{"formula": "ordered In₀.₇₅Ga₀.₂₅Se", "sg": "P3m1", "case": "point defect Ga_{Se} (q = 0) (site 2 of 4), 32-atom simulation cell", "xc": "rev-vdW-DF2", "mean radial shift ⟨Δr⟩ of the defect's first neighbours (negative if inward) [Å]": -0.146, "largest host-atom relaxation distance [Å]": 0.147}
{"formula": "RuCuAl₂", "sg": "Cmme", "xc": "DFT-LDA", "remark": "doubtful: it includes the strain energy of another functional's geometry", "ΔHf [eV atom⁻¹]": -0.47}
{"formula": "Cs₂O(11-20)", "sg": "R-3m", "case": "12.8 Å slab", "xc": "PBE+D3(BJ)", "electron affinity χ [eV]": 1.49, "experiment": "Cs2O (R-3m): electron affinity 0.6 eV (n-type)"}
{"formula": "ThCr2Si2-type BaFe₂As₂(101)", "case": "3.7 Å slab", "xc": "DFT (PBEsol)", "magnetization M [μB per atom]": 0.87}
{"formula": "ordered WS₁.₅Se₀.₅", "sg": "Cm", "case": "two-dimensional crystal, 3L", "xc": "PBE+D3(BJ)", "remark": "doubtful", "me* [m_0]": 0.54}
{"formula": "H₄SnN₂F₂", "sg": "C2/m", "case": "point defect V_{Sn} (q = 0), 36-atom simulation cell", "xc": "HSE06@PBE", "remark": "doubtful", "theoretical maximum bandgap in the neighbourhood of the Fermi energy [eV]": 1.919}
{"formula": "Al₂Pd₃", "sg": "I4/mmm", "xc": "PET-OMat-S (machine-learned potential)", "cell volume per atom [Å³ per atom]": 14.7}
{"formula": "L12 YIn₃", "case": "point defect V_{In} (q = 0), 32-atom supercell, In-rich conditions", "xc": "DFT (PBEsol)", "remark": "doubtful", "formation energy [eV]": 1.11}
{"formula": "FeB-type YNi", "xc": "DFT (PBEsol)", "cell volume per atom [Å³ per atom]": 19.3, "experiment": "volume 20.34 Å³/atom (diffraction)"}
{"formula": "fluorite CdF₂", "xc": "revTPSS", "theoretical bandgap energy [eV]": 3.19, "experiment": "band gap 8.0 eV (approximate value)"}
{"formula": "TaW₂Mo₃", "sg": "Cmm2", "xc": "DFT (PBEsol)", "ΔHf [eV atom⁻¹]": -0.04}
{"formula": "Al₃As₂Bi(100)", "sg": "I-4m2", "case": "4.2 Å slab", "xc": "RPBE", "valence band maximum below the vacuum level [eV]": 4.33}